First-principles data

Calculations on tantalum germanide (Ta5Ge3) [#140] (under biaxial strain of +3.6% in the (001) plane) with PBEsol yield a volume per atom of 17.0 A^3/atom.
With PBE, we obtain for GeN4Si2 [#6] (under uniaxial strain of +1.5% in the [010] direction) a volume per atom of 11.4 A^3/atom.
With r2SCAN, we obtain for ordered Sc0.5Ga0.5N [#166] a volume per atom of 10.4 A^3/atom.
Calculations on WC-type CV (under biaxial strain of +2% in the (0001) plane) with LDA yield a volume per atom of 9.1 A^3/atom. When unstrained CV (Fm-3m) is measured, the volume is 9.14 Å³/atom (diffraction).
Calculations on O2Si [#180] (under uniaxial strain of -1.2% in the [1-100] direction) with non-SCC DFTB (tight binding) yield a volume per atom of 13.0 A^3/atom. As measured, unstrained O2Si (P6222) has a volume of 13.23 Å³/atom (diffraction).
Calculations on copper bismuth chloride (Cu2BiCl) [#160] with PBE yield a volume per atom of 22.6 A^3/atom.
Calculations on ordered Ta0.5Nb0.5Ir [#123] with MACE-MPA-0 (machine-learned potential) yield a volume per atom of 16.2 A^3/atom.
Calculations on ordered Hf0.5Zr0.5O2 [#115] (under biaxial strain of -1% in the (001) plane) with PBE yield a volume per atom of 11.2 A^3/atom.
Calculations on intermetallic BaMg2Bi2 [#164] (under biaxial strain of -3% in the (0001) plane) with r2SCAN+rVV10 yield a volume per atom of 32.5 A^3/atom. When unstrained BaMg2Bi2 (P-3m1) is measured, the volume is 33.63 Å³/atom (diffraction).
With r2SCAN+SOC, we obtain for PbSnTe2 [P4/mmm] (+2.4% uniaxial strain along [001]) a volume per atom of 34.3 A^3/atom.
Calculations on strontium tantalum tin oxide (Sr2TaSnO6) [#123] (external pressure of 5 GPa) with LDA yield a volume per atom of 13.0 A^3/atom.
Calculations on ordered Si0.5Ge2.5N4 [#9] (under biaxial strain of -0.8% in the (001) plane) with PET-OMat-S (machine-learned potential) yield a volume per atom of 12.2 A^3/atom.
Calculations on iron tantalum sulfide (FeTaS4) [#187] with PBE+D3(BJ) yield a volume per atom of 17.3 A^3/atom.
With MACE-MPA-0 (machine-learned potential), we obtain for VNbC2 [P-6m2] (remark: doubtful: it relaxed to a cell whose proportions differ from the given one's by over 8%) a volume per atom of 10.2 A^3/atom.
Calculations on Cd2IP [#160] (under uniaxial strain of +2% in the [1-100] direction) with PET-OMat-S (machine-learned potential) yield a volume per atom of 34.1 A^3/atom.
Calculations on ClCuLaSb [#160] with PBE yield a volume per atom of 38.0 A^3/atom.
Calculations on barium titanium oxide (BaTiO3) [#38] (under biaxial strain of +3% in the (001) plane) with LDA yield a volume per atom of 13.0 A^3/atom. In experiments on unstrained BaTiO3 (Amm2), the volume is 12.87 Å³/atom (diffraction).
With PBE, we obtain for intermetallic Fe2RhNi [#123] (under uniaxial strain of +1.5% in the [001] direction) a volume per atom of 12.6 A^3/atom.
With MACE-MPA-0 (machine-learned potential), we obtain for yttrium scandium niobium oxide (YScNb2O8) [#1] (under uniaxial strain of -0.5% in the [010] direction) a volume per atom of 12.0 A^3/atom.
Calculations on tetragonal Ruddlesden-Popper Hf2O7Sr3 [#139] with r2SCAN yield a volume per atom of 14.6 A^3/atom.
Calculations on PbSSeSn [#160] with PBEsol yield a volume per atom of 26.0 A^3/atom.
Calculations on potassium lanthanum zirconium oxide (KLaZr2O6) [#25] with SevenNet-0 (machine-learned potential) yield a volume per atom of 14.8 A^3/atom.
With PBE, we obtain for GaN2Sb [#115] a volume per atom of 15.1 A^3/atom.
Calculations on HfO6Si2 [#5] with MACE-MPA-0 (machine-learned potential) yield a volume per atom of 16.4 A^3/atom.
With PET-OMAD-S (machine-learned potential), we obtain for intermetallic HgY [#221] a volume per atom of 24.6 A^3/atom. When it is measured, the volume is 24.96 Å³/atom (diffraction).
Calculations on scandium indium aluminum oxide (ScIn2AlO6) [#146] (R3 configuration, 42% heteroatomic pairs) with PBEsol yield a volume per atom of 11.3 A^3/atom.
Calculations on GeSiO4 [Cmmm] (at 6 GPa) with PET-OMat-S (machine-learned potential) yield a volume per atom of 8.7 A^3/atom.
With PBE, we obtain for intermetallic CuAl [#166] a volume per atom of 14.0 A^3/atom. As measured, CuAl (C2/m) has a volume of 14.03 Å³/atom (diffraction).
Calculations on MnSiN2 [Pna21] with MACE-MPA-0 (machine-learned potential) yield a volume per atom of 11.1 A^3/atom. Experiment gives it a volume of 10.89 Å³/atom (diffraction).
Calculations on Sb4SeTe5 [Cm] (at 4 GPa) with rev-vdW-DF2 yield a volume per atom of 28.4 A^3/atom.
With SevenNet-0 (machine-learned potential), we obtain for ScAlN2 [P3m1] a volume per atom of 12.5 A^3/atom.
Calculations on Cs2F6Ge [#225] with PBE+D3 yield a volume per atom of 20.5 A^3/atom. Experimentally, it has a volume of 20.18 Å³/atom (diffraction).